{"formula": "Mg₁₂IrIn₆", "sg": "R-3", "xc": "DFT-r2SCAN", "volume [Å³/atom]": 21.8}
{"formula": "Ca₄Sb₂Te", "sg": "I-42d", "xc": "r2SCAN+rVV10", "volume [Å³/atom]": 30.0}
{"formula": "H₂Si₂O₃", "sg": "R-3", "observed": "volume 13.20 Å³/atom (diffraction)", "xc": "r2SCAN+rVV10", "volume [Å³/atom]": 12.1}
{"formula": "Mg₄Pd₂PtAg", "sg": "R-3m", "xc": "DFT-r2SCAN", "volume [Å³/atom]": 16.2}
{"formula": "TmCoGa₅", "sg": "P4/mmm", "xc": "DFT-r2SCAN", "volume [Å³/atom]": 16.5}
{"formula": "GdBe₂B₄O₈(BO₃)", "sg": "Pna2₁", "observed": "volume 9.86 Å³/atom (293 K, diffraction)", "xc": "DFT-r2SCAN", "volume [Å³/atom]": 9.9}
{"formula": "Mg₃RhGa₃", "sg": "C2/m", "xc": "DFT-r2SCAN", "volume [Å³/atom]": 18.2}
{"formula": "Mg₅PtIn", "sg": "P4/mmm", "xc": "DFT-r2SCAN", "volume [Å³/atom]": 21.0}
{"formula": "AgCu₃Cl₄", "sg": "I-42m", "xc": "DFT-r2SCAN", "volume [Å³/atom]": 20.9}
{"formula": "C₈H₃₀N₄O₂₄Sc₂", "sg": "P-1", "xc": "r2SCAN+rVV10", "volume [Å³/atom]": 9.1}
{"formula": "KGa₂VO₆", "sg": "C2/c", "xc": "DFT-r2SCAN", "volume [Å³/atom]": 14.4}
{"formula": "InCr(BF₄)₂", "sg": "C2/m", "xc": "r2SCAN+U", "volume [Å³/atom]": 14.8}